Computed values

Calculations on ordered Hf0.25Zr0.75O2 [#47] with SevenNet-l3i5 (machine-learned potential) yield a volume of 11.3 Å³ per atom.
With SevenNet-0 (machine-learned potential), we obtain for Mn2PtPd [#47] (remark: not the ground state) a volume of 15.2 Å³ per atom.
With GGA-PBEsol, we obtain for ordered Ni2Ge0.5Sn0.5 [#187] a volume of 12.5 Å³ per atom.
With PET-OMat-S (machine-learned potential), we obtain for GaAl2P2As [#44] a volume of 21.7 Å³ per atom.
With MACE-MPA-0 (machine-learned potential), we obtain for Li4VCO6 [#5] a volume of 10.3 Å³ per atom.
Calculations on Na2Co3Au [P63/mmc] with GGA-PBE yield a volume of 15.9 Å³ per atom.
Calculations on MoAl2 [Fm-3m] with AM05 (remark: doubtful) yield a volume of 18.2 Å³ per atom.
Calculations on Co3NiSi4 [#146] with GGA-PBE yield a volume of 11.0 Å³ per atom.
With EAM (force field), we obtain for Bh-ordered CoPt a volume of 12.7 Å³ per atom. Experimentally, CoPt (P4/mmm) has a volume of 13.34 Å³/atom (diffraction).
Calculations on CaMnBi2 [#119] with GGA-PBEsol yield a volume of 26.1 Å³ per atom. Experimentally, CaMnBi2 (P4/nmm) has a volume of 28.05 Å³/atom (diffraction).
Calculations on BaCaHfTiO6 [#82] (-4.5% biaxial strain in the (001) plane) with LDA yield a volume of 11.7 Å³ per atom.
Calculations on CdTe (cadmium telluride) (+1% uniaxial strain along [111]) with r²SCAN+D3(BJ) yield a volume of 34.5 Å³ per atom. Experiment gives unstrained CdTe (F-43m) a volume of 34.01 Å³/atom (diffraction).
With r²SCAN, we obtain for HfRuSi [#189] a volume of 15.5 Å³ per atom.
With PBE+U, we obtain for RuCo5O8 [#8] a volume of 10.9 Å³ per atom.
Calculations on Sb2CO5 [#44] (at 3 GPa) with SevenNet-0+D3(BJ) (machine-learned potential) yield a volume of 12.5 Å³ per atom.
With PBE+D3(BJ), we obtain for VSnS4 [#10] a volume of 19.5 Å³ per atom.
Calculations on Zn3Bi [#139] with r²SCAN yield a volume of 19.7 Å³ per atom.
Calculations on LiSrV2F11 [#87] with PBE+U yield a volume of 11.3 Å³ per atom.
Calculations on Cu2ZnSnSe4 [I-42m] (at 8 GPa) with WC yield a volume of 21.2 Å³ per atom. Experimentally, Cu2ZnSnSe4 (I-42m) at ambient pressure has a volume of 22.93 Å³/atom (diffraction).
Calculations on WMoS2Se2 [#187] (-0.5% biaxial strain in the (0001) plane) with PBEsol+D3(BJ)-ATM yield a volume of 17.5 Å³ per atom.
Calculations on LiGaS2 (lithium gallium sulfide) [#4] with GGA-PBEsol yield a volume of 20.3 Å³ per atom. When LiGaS2 (Pna21) is measured, the volume is 20.01 Å³/atom (diffraction).
Calculations on MoWO5 [#107] with GGA-PBEsol yield a volume of 17.6 Å³ per atom.
Calculations on Cu2BiS3 [#14] with GGA-PBEsol yield a volume of 21.0 Å³ per atom.
Calculations on Hf3NbO8 [#25] (-1.5% uniaxial strain along [001]) with PET-OMAD-S (machine-learned potential) yield a volume of 10.6 Å³ per atom.
Calculations on Te [Pm-3m] with GGA-PBEsol yield a volume of 31.0 Å³ per atom. In the lab, Te (P3221) shows a volume of 33.77 Å³/atom (diffraction).
With LDA, we obtain for rocksalt magnesium telluride (at 3 GPa) a volume of 24.5 Å³ per atom. When MgTe (P63mc) at ambient pressure is measured, the volume is 32.42 Å³/atom (diffraction).
Calculations on W3NbS4Te4 [#156] (-1.2% biaxial strain in the (0001) plane) with r²SCAN+D3(BJ) yield a volume of 21.2 Å³ per atom.
Calculations on Ba2ZrSnO6 [#123] with GGA-PBE yield a volume of 14.8 Å³ per atom.
With MACE-MPA-0 (machine-learned potential), we obtain for SbSi2TaO8 [#119] a volume of 11.6 Å³ per atom.
Calculations on ferroelectric lithium tantalate (-1% biaxial strain in the (0001) plane) with PET-MAD-S 1.6 (machine-learned potential) yield a volume of 10.3 Å³ per atom. As measured, unstrained LiTaO3 (R3c) has a volume of 10.56 Å³/atom (diffraction).
Calculations on Ga5AlAs6 [#8] (+1.5% biaxial strain in the (001) plane) with MACE-MPA-0+D3(BJ) (machine-learned potential) yield a volume of 23.3 Å³ per atom.
With GGA-PBEsol, we obtain for Ag6InAu [P4/mmm] a volume of 17.2 Å³ per atom.